First-principles data

Crystal	Space group	Case	Method	Remark	Average volume per atom [Å³/atom]	measured
wurtzite InSb	-	ε_[0001] = +1.2%, uniaxial	LDA	-	33	unstrained InSb (F-43m): volume 34.12 Å³/atom (diffraction)
ordered InAs0.5Sb0.5	Pmn21	-	PBEsol	-	31	-
Ti6Al3C2N	P6322	+1.5% (0001) biaxial strain	r²SCAN	-	14	-
Mg2FeCu3	R-3m	-	r²SCAN	not the ground state	14	-